Computed values

formula; symmetry; system; functional; volume per atom [Å3/atom]; lab value
AlSc2In2N5; Imm2; -; PBEsol; 11.2; -
Ag4Al; Immm; -; EAM (force field); 16.9; -
V₂NbC₂; C2/c, no. 15; -; r2SCAN+SOC; 11.2; -
chalcopyrite-type CuPN₂; -; -; r2SCAN; 9.5; -
Mg4ZnSe5; I-4m2; -; PBEsol; 25.4; -
ScZrN; P6̄m2, no. 187; -; PET-MAD-S 1.6 (machine-learned potential); 15.8; -
ScClBr2; C2/m; -; r2SCAN+D3(BJ); 29.3; -
Ti₄N₂PSe; P6̄m2, no. 187; -; LDA; 12.0; -
ZrTiGe₂O₈; Immm, no. 71; -; rev-vdW-DF2+U; 10.9; -
Cu₂HgGeS₂Se₂; C2, no. 5; -; PET-OMat-S+D3(BJ) (machine-learned potential); 21.2; -
SiBr2Cl; C2/m; at 2 GPa; BEEF-vdW; 30.5; -
Ba₂ZrSnO₆; Fm3̄m, no. 225; at 1.5 GPa; PBEsol; 14.1; -
Cd₃ZnSe₄; R3m, no. 160; -; PET-OMat-S (machine-learned potential); 28.3; -
Ag2CdSiSTe3; Cm; -; TM; 27.7; -
PtPdCd; C2/m, no. 12; -; optPBE-vdW; 17.0; -
NaSnBr3; Cmc21; +1% biaxial strain in the (010) plane; rVV10; 32.4; -
B20 nickel monosilicide; -; -3% biaxial strain in the (001) plane; HSE06; 11.0; unstrained NiSi (Pnma): volume 12.15 Å³/atom (diffraction)
BaZnO2; P3121; -; HSE06; 16.8; volume 16.84 Å³/atom (diffraction)
Ga₃AlSb₂As₂; Fmm2, no. 42; -; r2SCANh; 25.6; -
CsK2Sb; Fm-3m; -; AM05; 40.6; -
Mg₃HgS₄; P4̄3m, no. 215; +2% biaxial strain in the (110) plane; PBEsol+D4; 23.3; -
CsRbSn₂O₃; R3̄m, no. 166; at 4.5 GPa; r2SCAN; 21.9; -
GaAl₂N₃; P3̄m1, no. 164; at 4 GPa; r2SCAN; 8.5; -
AgAuO₂; Pmmm, no. 47; -; r2SCAN; 15.2; -